{"formula": "Ta1 V1", "sg": "P4/mmm", "case": "3 + 3 superlattice", "xc": "PBEsol", "phonon-limited basal-plane resistivity at 300 K [μΩ·cm]": 24.22, "c-axis electron-phonon resistivity at 300 K [μΩ·cm]": 38.99, "electron-phonon coupling strength λ": 1.232, "conduction-electron mean free path at 300 K [nm]": 2.007, "measured": "Ta0.5V0.5 (alloy, Im-3m): electron–phonon coupling constant = 0.558 (by McMillan's formula, McMillan formula)"}
{"formula": "LuZr2N3", "sg": "I4/mmm", "xc": "r2SCAN", "phonon-limited basal-plane resistivity at 300 K [μΩ·cm]": 17.32, "c-axis electron-phonon resistivity at 300 K [μΩ·cm]": 25.87, "electron-phonon coupling strength λ": 0.655, "conduction-electron mean free path at 300 K [nm]": 5.731}
{"formula": "LaTi2Zn4", "sg": "I4/mmm", "xc": "r2SCAN", "phonon-limited basal-plane resistivity at 300 K [μΩ·cm]": 35.88, "c-axis electron-phonon resistivity at 300 K [μΩ·cm]": 17.33, "electron-phonon coupling strength λ": 0.298, "conduction-electron mean free path at 300 K [nm]": 5.690}
{"formula": "Mo3 Ta4 W2", "sg": "P-3m1", "xc": "r2SCAN", "phonon-limited basal-plane resistivity at 300 K [μΩ·cm]": 5.763, "c-axis electron-phonon resistivity at 300 K [μΩ·cm]": 7.382, "electron-phonon coupling strength λ": 0.284, "conduction-electron mean free path at 300 K [nm]": 14.84}
{"formula": "ScIn3", "sg": "I4/mmm", "xc": "r2SCAN", "phonon-limited basal-plane resistivity at 300 K [μΩ·cm]": 15.93, "c-axis electron-phonon resistivity at 300 K [μΩ·cm]": 13.74, "electron-phonon coupling strength λ": 0.429, "conduction-electron mean free path at 300 K [nm]": 7.675}
{"formula": "Ag1 Pd1", "sg": "P4/mmm", "case": "3 + 3 superlattice", "xc": "PBEsol", "phonon-limited basal-plane resistivity at 300 K [μΩ·cm]": 8.701, "c-axis electron-phonon resistivity at 300 K [μΩ·cm]": 10.99, "electron-phonon coupling strength λ": 0.273, "conduction-electron mean free path at 300 K [nm]": 15.45}
{"formula": "Al2 C1 N1 Sc4", "sg": "P-3m1", "case": "on the lattice of Sc4Ga2CN", "xc": "PBEsol", "phonon-limited basal-plane resistivity at 300 K [μΩ·cm]": 48.27, "c-axis electron-phonon resistivity at 300 K [μΩ·cm]": 887.6, "electron-phonon coupling strength λ": 0.833, "conduction-electron mean free path at 300 K [nm]": 2.433}
{"formula": "Li1 Rh2 Ti1", "sg": "P4/mmm", "xc": "r2SCAN", "phonon-limited basal-plane resistivity at 300 K [μΩ·cm]": 6.508, "c-axis electron-phonon resistivity at 300 K [μΩ·cm]": 6.102, "electron-phonon coupling strength λ": 0.182, "conduction-electron mean free path at 300 K [nm]": 18.09}
{"formula": "Ag1 Cu2", "sg": "I4/mmm", "xc": "PBEsol", "phonon-limited basal-plane resistivity at 300 K [μΩ·cm]": 2.402, "c-axis electron-phonon resistivity at 300 K [μΩ·cm]": 2.412, "electron-phonon coupling strength λ": 0.150, "conduction-electron mean free path at 300 K [nm]": 33.04}
{"formula": "Sc6Al2CN", "sg": "Fm-3m", "case": "+2.4% uniaxial strain along [111], other dimensions held", "xc": "r2SCAN", "phonon-limited basal-plane resistivity at 300 K [μΩ·cm]": 23.23, "c-axis electron-phonon resistivity at 300 K [μΩ·cm]": 22.89, "electron-phonon coupling strength λ": 0.106, "conduction-electron mean free path at 300 K [nm]": 13.99}
{"formula": "9R Cu", "xc": "PBEsol", "phonon-limited basal-plane resistivity at 300 K [μΩ·cm]": 1.937, "c-axis electron-phonon resistivity at 300 K [μΩ·cm]": 1.827, "electron-phonon coupling strength λ": 0.128, "conduction-electron mean free path at 300 K [nm]": 37.76, "measured": "Cu (Fm-3m): resistivity = 1.72 μΩ cm (OFHC copper), electron–phonon coupling constant = 0.08 (femtosecond pump-probe reflectivity); Cu (fcc, Fm-3m): resistivity = 1.7 μΩ cm (bulk)"}
{"formula": "Ag1 Pd2 Zr1", "sg": "I4/mmm", "xc": "r2SCAN", "phonon-limited basal-plane resistivity at 300 K [μΩ·cm]": 10.49, "c-axis electron-phonon resistivity at 300 K [μΩ·cm]": 10.96, "electron-phonon coupling strength λ": 0.173, "conduction-electron mean free path at 300 K [nm]": 14.67}
{"formula": "La1 Sc1 Se2", "sg": "R3m", "xc": "r2SCAN", "remark": "doubtful", "phonon-limited basal-plane resistivity at 300 K [μΩ·cm]": 35.80, "c-axis electron-phonon resistivity at 300 K [μΩ·cm]": 74.41, "electron-phonon coupling strength λ": 0.164, "conduction-electron mean free path at 300 K [nm]": 9.911}
{"formula": "Ag1 Al2 Au2 La1", "sg": "P-3m1", "case": "on the lattice of SrAu2AgAl2", "xc": "PBEsol", "phonon-limited basal-plane resistivity at 300 K [μΩ·cm]": 18.56, "c-axis electron-phonon resistivity at 300 K [μΩ·cm]": 65.33, "electron-phonon coupling strength λ": 0.542, "conduction-electron mean free path at 300 K [nm]": 6.252}
{"formula": "Mg2 Pt1 Sr1 Zn1", "sg": "I4mm", "xc": "r2SCAN", "phonon-limited basal-plane resistivity at 300 K [μΩ·cm]": 14.51, "c-axis electron-phonon resistivity at 300 K [μΩ·cm]": 13.10, "electron-phonon coupling strength λ": 0.318, "conduction-electron mean free path at 300 K [nm]": 11.26}
{"formula": "SrMgAg", "sg": "P4/nmm", "xc": "r2SCAN", "phonon-limited basal-plane resistivity at 300 K [μΩ·cm]": 10.80, "c-axis electron-phonon resistivity at 300 K [μΩ·cm]": 32.44, "electron-phonon coupling strength λ": 0.322, "conduction-electron mean free path at 300 K [nm]": 11.01}
{"formula": "La2 N1 Sc2 Sn2", "sg": "I4/mmm", "xc": "PBEsol", "remark": "doubtful", "phonon-limited basal-plane resistivity at 300 K [μΩ·cm]": 102.9, "c-axis electron-phonon resistivity at 300 K [μΩ·cm]": 87.35, "electron-phonon coupling strength λ": 0.325, "conduction-electron mean free path at 300 K [nm]": 2.963}
{"formula": "Ag1 Pt1 Y2", "sg": "P4/mmm", "xc": "r2SCAN", "phonon-limited basal-plane resistivity at 300 K [μΩ·cm]": 20.32, "c-axis electron-phonon resistivity at 300 K [μΩ·cm]": 21.72, "electron-phonon coupling strength λ": 0.561, "conduction-electron mean free path at 300 K [nm]": 5.014}
{"formula": "Rh1 Si6 Sr1", "sg": "P4/mmm", "xc": "r2SCAN", "phonon-limited basal-plane resistivity at 300 K [μΩ·cm]": 10.99, "c-axis electron-phonon resistivity at 300 K [μΩ·cm]": 106.5, "electron-phonon coupling strength λ": 0.294, "conduction-electron mean free path at 300 K [nm]": 16.70}
{"formula": "Ag1 Cd2 Zr1", "sg": "P4/mmm", "xc": "r2SCAN", "remark": "doubtful", "phonon-limited basal-plane resistivity at 300 K [μΩ·cm]": 32.58, "c-axis electron-phonon resistivity at 300 K [μΩ·cm]": 48.53, "electron-phonon coupling strength λ": 0.647, "conduction-electron mean free path at 300 K [nm]": 3.066}
{"formula": "Ca1 Pd2 Zr2", "sg": "I4/mmm", "xc": "r2SCAN", "phonon-limited basal-plane resistivity at 300 K [μΩ·cm]": 25.67, "c-axis electron-phonon resistivity at 300 K [μΩ·cm]": 26.04, "electron-phonon coupling strength λ": 0.193, "conduction-electron mean free path at 300 K [nm]": 11.26}
{"formula": "As1 Ti1", "sg": "P6_3/mmc", "case": "at 2.5 GPa", "xc": "PBEsol", "phonon-limited basal-plane resistivity at 300 K [μΩ·cm]": 28.55, "c-axis electron-phonon resistivity at 300 K [μΩ·cm]": 33.57, "electron-phonon coupling strength λ": 0.162, "conduction-electron mean free path at 300 K [nm]": 8.641}
{"formula": "ordered Ta0.5Nb0.5WP2", "sg": "P-6m2", "xc": "r2SCAN", "phonon-limited basal-plane resistivity at 300 K [μΩ·cm]": 19.66, "electron-phonon coupling strength λ": 0.322, "conduction-electron mean free path at 300 K [nm]": 8.155}
{"formula": "LaAuCuGa", "sg": "R3m", "case": "on the lattice of LaNiCuGa", "xc": "r2SCAN", "phonon-limited basal-plane resistivity at 300 K [μΩ·cm]": 36.51, "c-axis electron-phonon resistivity at 300 K [μΩ·cm]": 151.0, "electron-phonon coupling strength λ": 1.179, "conduction-electron mean free path at 300 K [nm]": 3.683}
{"formula": "La2Si2Te", "sg": "R-3m", "xc": "r2SCAN", "phonon-limited basal-plane resistivity at 300 K [μΩ·cm]": 22.87, "c-axis electron-phonon resistivity at 300 K [μΩ·cm]": 572.6, "electron-phonon coupling strength λ": 0.571, "conduction-electron mean free path at 300 K [nm]": 5.978}
{"formula": "C1 Hf2", "sg": "P4_2/mnm", "xc": "r2SCAN", "phonon-limited basal-plane resistivity at 300 K [μΩ·cm]": 32.19, "c-axis electron-phonon resistivity at 300 K [μΩ·cm]": 19.15, "electron-phonon coupling strength λ": 0.401, "conduction-electron mean free path at 300 K [nm]": 5.241}
{"formula": "Ba1 In3 Zn1", "sg": "I4mm", "xc": "PBEsol", "phonon-limited basal-plane resistivity at 300 K [μΩ·cm]": 15.59, "c-axis electron-phonon resistivity at 300 K [μΩ·cm]": 26.38, "electron-phonon coupling strength λ": 0.394, "conduction-electron mean free path at 300 K [nm]": 9.920}
{"formula": "Al1 N2 V4 Zn1", "sg": "P-6m2", "xc": "r2SCAN", "phonon-limited basal-plane resistivity at 300 K [μΩ·cm]": 27.55, "c-axis electron-phonon resistivity at 300 K [μΩ·cm]": 68.26, "electron-phonon coupling strength λ": 0.412, "conduction-electron mean free path at 300 K [nm]": 3.924}
{"formula": "La2 Zn2 Zr3", "sg": "R3m", "xc": "PBEsol", "remark": "doubtful", "phonon-limited basal-plane resistivity at 300 K [μΩ·cm]": 133.8, "c-axis electron-phonon resistivity at 300 K [μΩ·cm]": 339.9, "electron-phonon coupling strength λ": 0.579, "conduction-electron mean free path at 300 K [nm]": 2.674}
{"formula": "Hf1 Mo1 Ti1 Zn1", "sg": "P4mm", "xc": "r2SCAN", "phonon-limited basal-plane resistivity at 300 K [μΩ·cm]": 29.36, "c-axis electron-phonon resistivity at 300 K [μΩ·cm]": 46.30, "electron-phonon coupling strength λ": 0.583, "conduction-electron mean free path at 300 K [nm]": 3.414}
{"formula": "Hf4AsC2S", "sg": "P-6m2", "case": "on the lattice of Hf4AuC2S", "xc": "r2SCAN", "phonon-limited basal-plane resistivity at 300 K [μΩ·cm]": 24.48, "c-axis electron-phonon resistivity at 300 K [μΩ·cm]": 51.45, "electron-phonon coupling strength λ": 0.358, "conduction-electron mean free path at 300 K [nm]": 8.295}
{"formula": "CaPdLiZn", "sg": "R3m", "xc": "r2SCAN", "phonon-limited basal-plane resistivity at 300 K [μΩ·cm]": 18.73, "c-axis electron-phonon resistivity at 300 K [μΩ·cm]": 32.80, "electron-phonon coupling strength λ": 0.598, "conduction-electron mean free path at 300 K [nm]": 5.774}